[HSE12s] tetragonal Y5AgSe8 [I-4, tetragonal]: strong-absorption onset (α = 10 μm⁻¹) = 3.000 eV, power reflection coefficient at 589 nm = 26.59 %, 589 nm refractive index = 3.129, extinction coefficient k at 589 nm = 0.000, 193 nm refractive index = 1.959, extinction coefficient k at 193 nm = 2.004
[M11] Pb2Cd3SnS6 [P3m1]: strong-absorption onset (α = 10 μm⁻¹) = 5.441 eV, power reflection coefficient at 589 nm = 20.56 %, 589 nm refractive index = 2.659, extinction coefficient k at 589 nm = 0.000, 193 nm refractive index = 3.948, extinction coefficient k at 193 nm = 1.425
[r2SCAN] monoclinic Pd2PtZn2O8 [C2/m, monoclinic]: strong-absorption onset (α = 10 μm⁻¹) = 1.951 eV, power reflection coefficient at 589 nm = 31.62 %, 589 nm refractive index = 3.430, extinction coefficient k at 589 nm = 0.664, 193 nm refractive index = 1.070
[HSE06] trigonal Zr2HfS2Se4 [P3m1, trigonal], +0.75% biaxial strain in the (0001) plane: strong-absorption onset (α = 10 μm⁻¹) = 2.122 eV, power reflection coefficient at 589 nm = 36.84 %, 589 nm refractive index = 4.039, extinction coefficient k at 589 nm = 0.433, 193 nm refractive index = 2.371, extinction coefficient k at 193 nm = 1.966
[mBJ] cubic Ca2YSbO6 [Fm-3m, cubic]: strong-absorption onset (α = 10 μm⁻¹) = 5.877 eV, power reflection coefficient at 589 nm = 8.433 %, 589 nm refractive index = 1.818, extinction coefficient k at 589 nm = 0.000, 193 nm refractive index = 2.662, extinction coefficient k at 193 nm = 0.731
[WC] BaLuCuS3 [Cmcm]: strong-absorption onset (α = 10 μm⁻¹) = 2.925 eV, power reflection coefficient at 589 nm = 25.83 %, 589 nm refractive index = 3.062, extinction coefficient k at 589 nm = 0.106, 193 nm refractive index = 2.316, extinction coefficient k at 193 nm = 1.733
[PBEsol] rhombohedral Cd2BiSbO6 [R-3, rhombohedral]: strong-absorption onset (α = 10 μm⁻¹) = 2.596 eV, power reflection coefficient at 589 nm = 21.50 %, 589 nm refractive index = 2.729, extinction coefficient k at 589 nm = 0.000, 193 nm refractive index = 1.801, extinction coefficient k at 193 nm = 1.240
[rev-vdW-DF2] H2Ca2O3 [P-3m1], +0.8% uniaxial strain along [11-20]: strong-absorption onset (α = 10 μm⁻¹) = 4.993 eV, power reflection coefficient at 589 nm = 8.270 %, 589 nm refractive index = 1.807, extinction coefficient k at 589 nm = 0.000, 193 nm refractive index = 1.897, extinction coefficient k at 193 nm = 0.424
[PBEsol] cubic Si3N4, -1.5% biaxial strain in the (111) plane: strong-absorption onset (α = 10 μm⁻¹) = 5.842 eV, power reflection coefficient at 589 nm = 16.34 %, 589 nm refractive index = 2.357, extinction coefficient k at 589 nm = 0.000, 193 nm refractive index = 3.060, extinction coefficient k at 193 nm = 0.348 [experiment: unstrained Si3N4 (amorphous): refractive index 2 (transparent range)]
[r2SCAN] trigonal SrNb2Se6 [P-31m, trigonal]: strong-absorption onset (α = 10 μm⁻¹) = 0.997 eV, power reflection coefficient at 589 nm = 40.74 %, 589 nm refractive index = 3.079, extinction coefficient k at 589 nm = 2.036, 193 nm refractive index = 1.654, extinction coefficient k at 193 nm = 1.365
[r²SCAN+D3(BJ)] orthorhombic InNbF8 [Amm2, orthorhombic]: strong-absorption onset (α = 10 μm⁻¹) = 5.509 eV, power reflection coefficient at 589 nm = 6.455 %, 589 nm refractive index = 1.681, extinction coefficient k at 589 nm = 0.000, 193 nm refractive index = 2.154, extinction coefficient k at 193 nm = 0.354
[B1WC] AgInTe2 [P21]: strong-absorption onset (α = 10 μm⁻¹) = 1.799 eV, power reflection coefficient at 589 nm = 29.82 %, 589 nm refractive index = 3.295, extinction coefficient k at 589 nm = 0.577, 193 nm refractive index = 1.684, extinction coefficient k at 193 nm = 2.152 [experiment: AgInTe2 (chalcopyrite, I-42d): refractive index 3.4]
[r²SCAN+D3(BJ)] Sr2TeI2 [P-3m1]: strong-absorption onset (α = 10 μm⁻¹) = 3.710 eV, power reflection coefficient at 589 nm = 13.68 %, 589 nm refractive index = 2.174, extinction coefficient k at 589 nm = 0.000, 193 nm refractive index = 2.280, extinction coefficient k at 193 nm = 1.664
[GW (G0W0@r²SCAN)] cubic Ag2ReCl6 [Fm-3m, cubic]: strong-absorption onset (α = 10 μm⁻¹) = 4.062 eV, power reflection coefficient at 589 nm = 12.73 %, 589 nm refractive index = 2.109, extinction coefficient k at 589 nm = 0.000, 193 nm refractive index = 2.285, extinction coefficient k at 193 nm = 0.444
[PBEsol] trigonal ZnO [P3m1, trigonal]: strong-absorption onset (α = 10 μm⁻¹) = 2.531 eV, power reflection coefficient at 589 nm = 13.98 %, 589 nm refractive index = 2.096, extinction coefficient k at 589 nm = 0.400, 193 nm refractive index = 2.065, extinction coefficient k at 193 nm = 0.618 [experiment: ZnO (zincite, P63mc): refractive index 2.013 (at 589 nm)]
[HLE17] orthorhombic ordered Cd0.25Mg0.75S [Pmm2, orthorhombic]: strong-absorption onset (α = 10 μm⁻¹) = 4.433 eV, power reflection coefficient at 589 nm = 11.40 %, 589 nm refractive index = 2.020, extinction coefficient k at 589 nm = 0.000, 193 nm refractive index = 2.597, extinction coefficient k at 193 nm = 0.732
[PBEsol] stannite Cu2ZnGeS4 [I-42m], +3% shear strain between [001] and [100]: strong-absorption onset (α = 10 μm⁻¹) = 1.511 eV, power reflection coefficient at 589 nm = 26.76 %, 589 nm refractive index = 2.965, extinction coefficient k at 589 nm = 0.687, 193 nm refractive index = 2.424, extinction coefficient k at 193 nm = 1.937 [experiment: unstrained Cu2ZnGeS4 (I-4): refractive index 2.65 (at 886 nm, variable-angle spectroscopic ellipsometry)]
[LDA] monoclinic BiSeBr [P21/m, monoclinic]: strong-absorption onset (α = 10 μm⁻¹) = 2.135 eV, power reflection coefficient at 589 nm = 39.81 %, 589 nm refractive index = 4.374, extinction coefficient k at 589 nm = 0.431, 193 nm refractive index = 0.758, extinction coefficient k at 193 nm = 1.395
[v2-sregTM] CdZrSi2O7 [C2]: strong-absorption onset (α = 10 μm⁻¹) = 5.011 eV, power reflection coefficient at 589 nm = 9.819 %, 589 nm refractive index = 1.913, extinction coefficient k at 589 nm = 0.000, 193 nm refractive index = 1.891, extinction coefficient k at 193 nm = 0.666
[LDA] monoclinic SnPtSe4 [C2/m, monoclinic]: strong-absorption onset (α = 10 μm⁻¹) = 1.105 eV, power reflection coefficient at 589 nm = 48.00 %, 589 nm refractive index = 4.211, extinction coefficient k at 589 nm = 2.289, 193 nm refractive index = 1.745, extinction coefficient k at 193 nm = 2.194
[GW (G0W0@HSE06)] trigonal Na3LaAs2 [P-3m1, trigonal] (remark: doubtful: the result may have an error that comes from the set-up or the analysis): strong-absorption onset (α = 10 μm⁻¹) = 2.435 eV, power reflection coefficient at 589 nm = 31.43 %, 589 nm refractive index = 3.552, extinction coefficient k at 589 nm = 0.003, 193 nm refractive index = 1.105, extinction coefficient k at 193 nm = 2.209
[HSE06] tetragonal SbVO4 [I41/a, tetragonal]: strong-absorption onset (α = 10 μm⁻¹) = 2.187 eV, power reflection coefficient at 589 nm = 34.45 %, 589 nm refractive index = 3.837, extinction coefficient k at 589 nm = 0.130, 193 nm refractive index = 2.644, extinction coefficient k at 193 nm = 1.370
[PBEsol] trigonal Ga2Al4P5As [P3m1, trigonal], -3% biaxial strain in the (0001) plane: strong-absorption onset (α = 10 μm⁻¹) = 2.928 eV, power reflection coefficient at 589 nm = 31.67 %, 589 nm refractive index = 3.574, extinction coefficient k at 589 nm = 0.026, 193 nm refractive index = 1.306, extinction coefficient k at 193 nm = 2.808
[HSE06] rhombohedral ZrTiPd2Si2 [R3m, rhombohedral], +1.6% biaxial strain in the (11-20) plane: strong-absorption onset (α = 10 μm⁻¹) = 1.946 eV, power reflection coefficient at 589 nm = 50.57 %, 589 nm refractive index = 5.660, extinction coefficient k at 589 nm = 1.204, 193 nm refractive index = 2.050, extinction coefficient k at 193 nm = 2.170
[r2SCAN] Y2Ga4ScAlN8 [Amm2]: strong-absorption onset (α = 10 μm⁻¹) = 3.493 eV, power reflection coefficient at 589 nm = 20.28 %, 589 nm refractive index = 2.639, extinction coefficient k at 589 nm = 0.000, 193 nm refractive index = 2.307, extinction coefficient k at 193 nm = 1.738
[PBEsol] tetragonal Ba3In2O6 [I4/mmm, tetragonal], -2.4% biaxial strain in the (001) plane: strong-absorption onset (α = 10 μm⁻¹) = 3.843 eV, extinction coefficient k at 589 nm = 0.379, 193 nm refractive index = 2.313, extinction coefficient k at 193 nm = 1.251
[TPSS] monoclinic Ca2MgWO6 [P21/c, monoclinic]: strong-absorption onset (α = 10 μm⁻¹) = 3.764 eV, power reflection coefficient at 589 nm = 16.18 %, 589 nm refractive index = 2.346, extinction coefficient k at 589 nm = 0.000, 193 nm refractive index = 1.510, extinction coefficient k at 193 nm = 0.362
[PBEsol] monoclinic MgAg2SiS2TeSe [Cc, monoclinic]: strong-absorption onset (α = 10 μm⁻¹) = 1.505 eV, power reflection coefficient at 589 nm = 31.28 %, 589 nm refractive index = 3.260, extinction coefficient k at 589 nm = 0.911, 193 nm refractive index = 1.790, extinction coefficient k at 193 nm = 1.809
[LAK] rhombohedral LuScC3N6 [R3, rhombohedral]: strong-absorption onset (α = 10 μm⁻¹) = 3.751 eV, power reflection coefficient at 589 nm = 13.23 %, 589 nm refractive index = 2.143, extinction coefficient k at 589 nm = 0.000, 193 nm refractive index = 1.943, extinction coefficient k at 193 nm = 1.037
[PBEsol] monoclinic Mg2Ta2O7 [C2/m, monoclinic], -1% uniaxial strain along [100]: strong-absorption onset (α = 10 μm⁻¹) = 4.518 eV, power reflection coefficient at 589 nm = 11.86 %, 589 nm refractive index = 2.050, extinction coefficient k at 589 nm = 0.000, 193 nm refractive index = 2.430, extinction coefficient k at 193 nm = 0.739
[PBEsol] hexagonal BiF3 [P63/mmc, hexagonal]: strong-absorption onset (α = 10 μm⁻¹) = 5.239 eV, power reflection coefficient at 589 nm = 12.30 %, 589 nm refractive index = 2.080, extinction coefficient k at 589 nm = 0.000, 193 nm refractive index = 2.608, extinction coefficient k at 193 nm = 1.470 [experiment: BiF3 (phase not stated): refractive index 1.74 (at 589 nm)]
[PBEsol] monoclinic K2PbSnGeTe4 [Cm, monoclinic]: strong-absorption onset (α = 10 μm⁻¹) = 1.210 eV, power reflection coefficient at 589 nm = 40.58 %, 589 nm refractive index = 3.937, 193 nm refractive index = 1.089, extinction coefficient k at 193 nm = 1.761